r2SCAN meta-GGA gives Y2MgGe2 [P4/mbm] a net magnetization of 0.00 μ_B/atom.

r2SCAN+rVV10 gives tetragonal Cu$_{3}$SbSe$_{4}$ [I$\bar{4}$2m, no. 121] a mean atomic volume of 22.3 Å³/atom. Experimentally, Cu3SbSe4 (I-42m) has a volume of 22.59 Å³/atom (diffraction).

RPA, on RPBE's structures gives the cubic Ni$_{3}$IrSi$_{8}$(1 1 1) surface [Pm$\bar{3}$m, no. 221] (sites: 1) a hydrogen adsorption energy in the random phase approximation of -0.02 eV.

DFT (PBEsol) gives K2Ni12As7 [P-6] a calculated E$_{g}$ of 0.00 eV.

r2SCAN meta-GGA gives orthorhombic Fe$_{5}$Pt$_{6}$Ga [Immm, no. 71] a net magnetization of 1.51 μ_B/atom.

HSE06 hybrid DFT gives triclinic La$_{8}$BiSc$_{7}$O$_{24}$ [P$\bar{1}$, no. 2] a mean atomic volume of 13.7 Å³/atom.

r2SCAN+rVV10 predicts that tetragonal Mg$_{3}$CdS$_{4}$ [I$\bar{4}$2m, no. 121] has a shear modulus μ of 19 GPa and a Young's modulus of 53 GPa.

the study of adsorption in HSE06+D4 (starting from r2SCAN's structures) predicts that the (010) surface of MgZnSe2 [Pmn21] has an adsorption energy E$_{ads}$ of CO calculated using HSE06 with the D4 dispersion correction of -0.37 eV.

r2SCAN+rVV10 gives tetragonal GdV$_{2}$O$_{4}$ [I4$_{1}$/amd, no. 141] an elongation of the equilibrium crystal shape of 1.04, a Wulff shape flatness of 1, a weighted surface energy γ̄ (Wulff shape) of 1.72 J m⁻², an E$_{f}$ of a 5 nm nanoparticle of -2.823 eV/atom and a sphericity of the Wulff shape of 0.957.

r2SCAN meta-GGA predicts that the (132) surface of Rh4SnSb [Cmcm] has a molecular H$_{2}$O adsorption energy (DFT, r2SCAN) of -0.53 eV.

r2SCAN+rVV10 gives tetragonal Rh$_{2}$AgZn$_{3}$ [P4/mmm, no. 123] a calculated E$_{g}$ of 0.00 eV.

HSE06 hybrid DFT gives triclinic Bi$_{3}$SbO$_{7}$ [P$\bar{1}$, no. 2] a calculated minimum direct band gap of 3.73 eV, a calculated band gap with SOC of 3.39 eV, a calculated density of 8.61 g/cm³ and a ΔE vs. competing phases of -12 meV per atom. Measurements on it find a band gap of 2.71 eV (powder, UV-vis diffuse reflectance).